Calculated properties

According to r²SCAN, a freestanding sheet of ScCl3 (cell parameters taken from FeCl3) has an electron affinity (EA) of 4.25 eV.

At the GGA-PBE level, ordered Ge0.5Si0.5O2 (#5) shows a calculated minimum direct band gap of 4.057 eV.

According to GGA-PBE, Ti3Ta2Nb2N7 (R3m) (at 3 GPa) has a (V − V0)/V0 of -0.986 %.

According to GGA-PBE, NiFe (P4/mmm) (+6.75% shear strain between [001] and [110]) has a calculated electronic band gap of 0.00 eV.

At the GW (G0W0@LDA) level, HfSSe (#156) (applied [0001]–[1-100] shear of +4.5%) shows a calculated electronic band gap of 1.05 eV.

At the SevenNet-l3i5 (machine-learned potential) level, BP (#187) (remark: doubtful: it relaxed to a cell whose proportions differ from the given one's by over 8%) shows an enthalpy of formation of 1.02 eV atom⁻¹. Experimentally, BP (cubic, F-43m) has a formation enthalpy of -29 kcal/mol (295 K, from violet phosphorus).

According to vdW-DF, MoZrN2 (P4/mmm) has an atomic volume of 11.6 Å^3/atom.

According to GGA-PBE, ordered Cd0.8Zn0.2Se (#44) (remark: without LO-TO splitting) has a highest phonon wavenumber at q = 0 (without LO–TO splitting) of 197 1/cm.

At the EAM (force field) level, WMo (Cmme) (-1.6% biaxial strain in the (001) plane) (remark: without LO-TO splitting) shows a highest phonon wavenumber at q = 0 (without LO–TO splitting) of 271 1/cm.

At the GFN1-xTB (tight binding) level, a sheet of WS2 (+4% biaxial strain in its plane) shows a total energy per atom referenced to zero strain of 38.49 meV atom⁻¹ and a mean normal membrane stress (tension positive) of 4.812 N/m.

According to r2SCAN+rVV10, SiBr4 (#215) has an atomic volume of 34.4 Å^3/atom. Experimentally, SiBr4 (P21/c) has a volume of 33.91 Å³/atom (147 K, diffraction).

According to DFT-LDA, AlBP2 (P-6m2) (on the lattice of AlBAs2) has a D(E) averaged from about 0.4 eV below to about 0.4 eV above EF of 0.395 states/eV per atom.

At the SevenNet-0 (machine-learned potential) level, monoclinic NaOH (#11) shows a Voigt–Reuss–Hill shear modulus of 12.01 GPa, an isotropic Young's modulus in the Voigt–Reuss–Hill (VRH) scheme of 30.30 GPa, an isotropic Poisson ratio (VRH) of 0.261, a speed of sound (longitudinal, polycrystalline) of 4.349 km s⁻¹, a polycrystalline shear wave velocity of 2.473 km s⁻¹ and an elastic Debye temperature θD of 365.1 K.

According to GGA-PBEsol, C3Si (#115) ((001) in-plane biaxial strain of -2%) has an atomic volume of 7.7 Å^3/atom.

According to PET-OMat-S (machine-learned potential), ordered Ta0.25Nb0.75N (#6) (remark: without LO-TO splitting) has a highest phonon wavenumber at q = 0 (without LO–TO splitting) of 586 1/cm.

At the GGA-PBE level, a freestanding sheet of ordered MoSe0.5S1.5 (in-plane strain: +0.8%, biaxial) shows an electron affinity (EA) of 4.24 eV.

At the r²SCAN level, Sn7C (#8) shows an enthalpy of formation of 0.44 eV atom⁻¹.

At the PBE+D3(BJ) level, ordered HfS0.6Se1.4 (#8) shows an atomic volume of 23.6 Å^3/atom.

According to GGA-PBEsol, K2BiPb3 (#166) has an atomic volume of 34.4 Å^3/atom.

At the MACE-MPA-0 (machine-learned potential) level, Ni3Cu3Sn2 (#25) shows a K0 of 133 GPa.

At the PBE0 level, 1T-HfS2 (P-3m1) (-1.5% biaxial strain in the (0001) plane) shows a calculated minimum direct band gap of 3.313 eV.

According to WC, ZrV2TaSi8 (#21) (remark: doubtful: it includes the strain energy of another functional's geometry) has an enthalpy of formation of -0.51 eV atom⁻¹.

According to GFN1-xTB (tight binding), CuPt-ordered In0.5Ga0.5P (+0.5% strain applied along the [0001] axis) has a total energy per atom referenced to zero strain of 0.210 meV atom⁻¹ and a uniaxial stress σ (positive in tension) of 0.562 GPa.

At the GGA-PBEsol level, ordered Na0.5Li0.5FeF3 (#38) (+0.5% strain applied along the [100] axis) shows an a-axis lattice constant of 7.437 Å, a lattice constant b of 2.826 Å, a c of 10.16 Å, a volumetric mass density of 3.973 g/cm3, an average distance from each atom to its closest neighbor of 2.073 Å and a minimum distance from F to its nearest neighbors of 2.028 Å.

According to GLLB-SC, ordered Ga0.75Al0.25P0.75As0.25 (#8) ((001) in-plane biaxial strain of +0.8%) has a calculated minimum direct band gap of 2.310 eV.

According to DFT-LDA, SrCaNi5Zn5 (#35) (+3% strain along the [100] axis, no transverse cell relaxation) has a D(E) averaged from about 0.4 eV below to about 0.4 eV above EF of 0.549 states/eV per atom, a total energy per atom referenced to zero strain of 7.084 meV atom⁻¹ and a uniaxial stress σ (positive in tension) of 4.771 GPa.

According to EAM (force field), AuAg (R-3m) (started as R-3m) has an atomic volume of 17.0 Å^3/atom.

At the SCAN level, NbCu (P-6m2) shows an enthalpy of formation of 0.26 eV atom⁻¹.

According to CHGNet 0.3.0 (machine-learned potential), In2Ge2O7 (#227) ((001) in-plane biaxial strain of +2.4%) has an atomic volume of 11.3 Å^3/atom. As measured, unstrained In2Ge2O7 (C2/m) has a volume of 12.73 Å³/atom (300 K, diffraction).

At the BLYP+D3 level, MgGeAs2 (#33) shows an enthalpy of formation of -0.45 eV atom⁻¹.

At the PET-OMat-S (machine-learned potential) level, VNbTi2Si4 (#47) (at 2.5 gigapascals) shows an atomic volume of 14.4 Å^3/atom.

At the GGA-PBE level, NiAl (#59) shows a volumetric mass density of 5.634 g/cm3, an average distance from each atom to its closest neighbor of 2.466 Å, an a-axis lattice constant of 2.740 Å, a lattice constant b of 3.615 Å, a c of 5.098 Å and an average nearest-neighbor distance at the 10-coordinate Al site of 2.605 Å. Experiment gives NiAl (B2, Pm-3m) a density of 5.98 g/cm³.